* bismuth manganese trioxide in R3c, #161, on the lattice of BiNiO3: GGA-PBEsol mean distance to the nearest neighbour 2.018 Å, mean distance from the Mn site to its 6 nearest neighbours 1.946 Å
* tetragonal lithium metaborate, -1.5% uniaxial strain along [001], other dimensions held: HSE06@PBE calculated band gap 9.27 eV [expt.: unstrained LiBO2 (P21/c): optical gap 7.56 eV (vacuum-UV transmission cutoff)]
* Ga2TeSe in P3m1, +1.6% biaxial strain in the (0001) plane: PBE+D3(BJ) lattice constant a 4.001 Å, lattice constant c 15.95 Å, density 5.195 g/cm³, mean distance to the nearest neighbour 2.527 Å, shortest distance from Se to its first shell of neighbours 2.546 Å, longest distance from Se to its first shell of neighbours 2.547 Å
* ordered InAl0.5Ga0.5O3 in R3, #146: MACE-MPA-0 (machine-learned potential) shear modulus (Hill average) 81.32 GPa, Young's modulus (Hill average) 210.1 GPa, elastic constant C11 320.3 GPa, elastic constant C12 146.0 GPa, elastic constant C13 91.98 GPa, elastic constant C33 241.4 GPa
* RuNiSi2 in P2_1, #4, -3.6% biaxial strain in the (001) plane: GGA-PBEsol energy relative to the unstrained cell 40.64 meV/atom, mean in-plane stress, positive in tension -15.73 GPa
* inverse spinel Co2SnO4 in Imma, #74: PBE+U lattice constant a 6.065 Å, lattice constant b 6.303 Å, lattice constant c 8.775 Å
* strontium monoselenide in Fm-3m, #225: GW (G₀W₀@PBE) calculated smallest direct gap 4.024 eV [expt.: smallest direct gap 4.47 eV (NaCl structure, 2 K, at X)]
* WZ indium monophosphide, +4.5% uniaxial strain along [0001], other dimensions held: revPBE lowest optical phonon at the zone centre (negative if imaginary) 56.75 cm⁻¹